Experiment gives RhSb (Pnma) a volume of 18.23 Å³/atom (diffraction). At the vdW-DF level, RhSb [P63/mmc] shows a V/N of 20.9 Å³/atom. According to PET-MAD-S 1.6 (machine-learned potential), Cs3TaTe2Po2 [Fmm2] has a V/N of 49.8 Å³/atom. According to LDA, RbGaSbH [P3m1] has a V/N of 24.5 Å³/atom. At the r2SCAN level, Al5P2AsN2 [I-4m2] (3 GPa) shows a V/N of 15.7 Å³/atom. At the TM level, WSi3C4 [Amm2] shows a V/N of 11.0 Å³/atom. At the GFN1-xTB (tight binding) level, zinc blende SiGe [F-43m] (+0.5% [110] uniaxial strain) shows a V/N of 23.2 Å³/atom. At the PET-OMAD-S (machine-learned potential) level, PbCd2SeTe2 [Cm] shows a V/N of 35.3 Å³/atom. At the PET-MAD-S 1.6 (machine-learned potential) level, Al2Se5 [I4/m] shows a V/N of 25.3 Å³/atom. At the HSE06 level, Ba2CuO2Se [P4/mmm] shows a V/N of 20.1 Å³/atom. At the r2SCAN level, Cs2Ag2ThS4 [C2/m] shows a V/N of 28.3 Å³/atom. At the HSE12 level, V4GaSnC2 [P-6m2] shows a V/N of 12.2 Å³/atom. At the PET-OMat-S (machine-learned potential) level, TaNbN2 [P-6] shows a V/N of 11.6 Å³/atom. At the HSE06 level, AgCu2PSe4 [I-42m] shows a V/N of 22.1 Å³/atom. At the r2SCAN level, RuRh3 [I4/mmm] shows a V/N of 13.7 Å³/atom. According to r2SCAN, AlSiCN [P3m1] has a V/N of 10.4 Å³/atom. At the HSE12 level, HfPdZn2 [F-43m] shows a V/N of 16.0 Å³/atom. At the r2SCAN level, Cs2SiS3 [C2/m] (-1.5% uniaxial strain along [010]) shows a V/N of 33.4 Å³/atom. According to PBEsol, Pd6CuNiZn4 [I4/mmm] has a V/N of 13.4 Å³/atom. At the HSE06 level, AuGeBi [P3m1] shows a V/N of 24.4 Å³/atom. According to SOGGA11, SrSiSn3 [Fmm2] has a V/N of 29.9 Å³/atom. According to LDA, VCo3Si4 [R3] has a V/N of 11.1 Å³/atom. According to PBEsol0+SOC, Si5GeSn4 [I-4m2] (at 4 GPa) has a V/N of 24.1 Å³/atom. According to LAK, VRu2Si [Fm-3m] (remark: not the ground state) has a V/N of 13.2 Å³/atom. At the optPBE-vdW level, SrCuPtGe2 [I-4m2] shows a V/N of 20.1 Å³/atom. According to r2SCAN, In5Al3P8 [R3m] has a V/N of 23.7 Å³/atom. At the HSE06 level, calcium hafnium oxide [Cmcm] shows a V/N of 12.5 Å³/atom. According to r2SCAN+SOC, CdSnSe [P3m1] has a V/N of 25.8 Å³/atom. At the SevenNet-l3i5 (machine-learned potential) level, CaCu2AgZn2 [P-3m1] shows a V/N of 17.7 Å³/atom. According to vdW-DF2, Ta5Nb3AlGaGe2 [P1] has a V/N of 18.1 Å³/atom. According to r2SCAN+SOC, SrMgAuGa [R3m] has a V/N of 25.5 Å³/atom. At the PBEsol level, TaAu [P4/mmm] shows a V/N of 17.0 Å³/atom. According to rVV10, H5NBr2 [Imm2] (4 GPa) has a V/N of 13.3 Å³/atom.